Computed values

- MoReTe4 in P-6m2, no. 187: LDA volume 24 Å³ per atom
- Hf6CN3 in Pm, no. 6, biaxially strained by -1.5% in the (100) plane: PET-OMAD-S (machine-learned potential) volume 13 Å³ per atom
- ScInAlN3 in P3m1, -1.5% uniaxial strain along [1-100]: HSE06 computed band gap 2.9 eV
- Bi2Cd in I4/mmm, no. 139, lattice parameters set to Bi2Pd values: r2SCAN+rVV10 softest optical mode frequency at q = 0 (negative if unstable) 29.81 cm-1
- FePt4Co3 in P-4m2, no. 115, biaxially strained by +0.75% in the (001) plane: PBEsol volume 13 Å³ per atom
- HfSnSi2O8 in P2, no. 3: PBE0@PBE computed band gap 5.8 eV
- LiGaSSe in I212121: SevenNet-0 (machine-learned potential) bulk modulus B_0 35 GPa
- cuprite (copper(I) oxide): GW (G0W0 from PBE) computed lowest direct band-gap energy E_dir 1.211 eV; vs experimental value: band gap = 2.0 eV (bulk)
- In2GaBN4 in P3m1, no. 156: MACE-MPA-0 (machine-learned potential) volume 12 Å³ per atom
- ordered Ga0.25Al0.75As in Amm2, no. 38, +3% [100] uniaxial strain: CHGNet 0.3.0 (machine-learned potential) energy difference ΔE with respect to the unstrained lattice 1.084 meV/atom, longitudinal stress in uniaxial tension (+) or compression (−) 0.611 GPa
- WMoS4 in P-6m2: PBE+D3(BJ) volume 17 Å³ per atom
- TiMoS4 in P-6m2, no. 187, P = 2 GPa: LDA volume 17 Å³ per atom
- Li3CuO3 in P42/mnm, +3% biaxial strain in the (001) plane, other dimensions held: PBE energy difference ΔE with respect to the unstrained lattice 8.667 meV/atom, average in-plane stress (tensile positive) 4.984 GPa
- Ge2Sc2O5 in P-3m1, no. 164: rev-vdW-DF2 volume 13 Å³ per atom
- Zn5SeTe4 in R3m: PBEsol volume 27 Å³ per atom
- hcp Ni in P63/mmc: PBE density of states N(E) averaged over approximately E_F ± 0.2 eV 2.056 states/eV per atom, mean carrier speed at the Fermi energy 2.081 10⁵ m/s, spin polarization near the Fermi level -83.33 %, maximum spin magnetic moment on a single atom 0.651 Bohr magnetons; vs experimental value: Ni (fcc, Fm-3m): ordered moment = 0.6 μB (for Ni, 0 K, neutron diffraction)
- SnPb3Se4 in Pm-3m, no. 221: PBE+rVV10L enthalpy of formation -0.5 eV/atom
- 14H-silicon carbide: PET-MAD-S 1.6 (machine-learned potential) enthalpy of formation -0.3 eV/atom; vs experimental value: SiC (phase not stated): formation enthalpy = -15 kcal/mol, or -0.325 eV/atom (298 K)
- HfSi3C2Ge2 in P3m1: PET-MAD-S 1.6 (machine-learned potential) volume 15 Å³ per atom
- PtCuAl4 in Cmmm, no. 65, P = 12 GPa: PET-MAD-S 1.6 (machine-learned potential) volume 15 Å³ per atom
- PdH (palladium hydride) in Fm-3m, no. 225: r²SCAN computed band gap 0.0 eV; vs experimental value: band gap = 0 eV (a metal, no gap)
- ordered Ga0.5Al0.5N in P3m1, no. 156, (0001) plane strained biaxially by +2.4%, remaining dimensions unchanged: PBE ⟨d_NN⟩ 1.949 Å, minimum first-shell distance around Ga 1.982 Å, maximum first-shell Ga–neighbour separation r_max 2.006 Å
- SnSi2O6 in C222: HSE06 computed band gap 4.9 eV
- dolomite-type BaB2TiO6 in R-3: GW (G0W0 from PBE) computed lowest direct band-gap energy E_dir 4.664 eV